{"formula": "orthorhombic silver indium oxide", "sg": "Pmma", "xc": "PBE", "D_calc [g/cm3]": 6.646, "mean nearest-neighbour distance [Å]": 2.178, "lattice constant a [Å]": 4.354, "b [Å]": 3.612, "lattice parameter c [Å]": 8.093, "⟨d⟩ from the In site to its 4 NNs [Å]": 2.160}
{"formula": "orthorhombic ZnCdSb2O7", "sg": "Imma", "xc": "PBEsol", "D_calc [g/cm3]": 6.691, "mean nearest-neighbour distance [Å]": 2.021, "lattice constant a [Å]": 7.150, "b [Å]": 7.241, "lattice parameter c [Å]": 10.22, "⟨d⟩ from the Sb site to its 6 NNs [Å]": 1.968}
{"formula": "Ni4TiZrSi4", "sg": "Cmmm", "xc": "PBEsol", "D_calc [g/cm3]": 6.181, "mean nearest-neighbour distance [Å]": 2.358, "lattice constant a [Å]": 5.184, "b [Å]": 9.731, "lattice parameter c [Å]": 5.179, "⟨d⟩ from the Ti site to its 16 NNs [Å]": 2.938}
{"formula": "hexagonal Li2Ag", "sg": "P6/mmm", "xc": "PBEsol", "D_calc [g/cm3]": 4.317, "mean nearest-neighbour distance [Å]": 2.624, "lattice constant a [Å]": 4.423, "lattice parameter c [Å]": 2.764, "⟨d⟩ from the Ag site to its 14 NNs [Å]": 2.884}
{"formula": "ScTaIr6B", "sg": "F-43m", "xc": "PBE", "D_calc [g/cm3]": 17.77, "mean nearest-neighbour distance [Å]": 2.248, "lattice constant a [Å]": 8.038, "⟨d⟩ from the Ta site to its 12 NNs [Å]": 2.843}
{"formula": "hcp rhodium metal", "sg": "P6_3/mmc", "xc": "PBE", "D_calc [g/cm3]": 12.12, "mean nearest-neighbour distance [Å]": 2.699, "lattice constant a [Å]": 2.724, "lattice parameter c [Å]": 4.388, "⟨d⟩ from the Rh site to its 12 NNs [Å]": 2.712, "experimental value": "Rh (Fm-3m): density = 12.42 g/cm³ (293 K, X-ray)"}
{"formula": "B2 CdAu", "xc": "PBEsol", "D_calc [g/cm3]": 14.02, "mean nearest-neighbour distance [Å]": 2.877, "lattice constant a [Å]": 3.322, "⟨d⟩ from the Cd site to its 8 NNs [Å]": 2.877, "experimental value": "a = 3.312 Å (β, bcc, phase stable above 100 °C); CdAu (trigonal, P31m): density = 14.02 g/cm³ (298 K, X-ray density, X-ray diffraction)"}
{"formula": "tetragonal SrGaNO2", "sg": "P4/mmm", "xc": "PBE", "D_calc [g/cm3]": 5.321, "mean nearest-neighbour distance [Å]": 2.144, "lattice constant a [Å]": 4.048, "lattice parameter c [Å]": 3.873, "⟨d⟩ from the Ga site to its 6 NNs [Å]": 1.995}
{"formula": "alpha-quartz silica", "xc": "r2SCAN", "D_calc [g/cm3]": 2.627, "mean nearest-neighbour distance [Å]": 1.612, "lattice constant a [Å]": 4.925, "lattice parameter c [Å]": 5.423, "shortest distance between silicon and a neighbouring atom [Å]": 1.612, "experimental value": "density = 2.65 g/cm³ (β-quartz (low-temperature form, trigonal), 293 K), a = 4.921, c = 5.416 Å (diffraction)"}
{"formula": "cubic Mn6GaAgN2", "sg": "Fm-3m", "xc": "LDA", "D_calc [g/cm3]": 8.672, "mean nearest-neighbour distance [Å]": 2.011, "lattice constant a [Å]": 7.429, "⟨d⟩ from the Ag site to its 12 NNs [Å]": 2.626}
{"formula": "CoFe", "sg": "R-3m", "case": "at 7.5 GPa", "xc": "PBE", "D_calc [g/cm3]": 8.735, "mean nearest-neighbour distance [Å]": 2.484, "shortest distance between cobalt and a neighbouring atom [Å]": 2.484, "experimental value": "CoFe (phase not stated) at ambient pressure: density = 8031 kg/m³"}
{"formula": "trigonal CdZn3S3Se", "sg": "P3m1", "xc": "PBEsol", "D_calc [g/cm3]": 4.718, "mean nearest-neighbour distance [Å]": 2.351, "lattice constant a [Å]": 3.904, "lattice parameter c [Å]": 12.90, "⟨d⟩ from the Cd site to its 4 NNs [Å]": 2.507}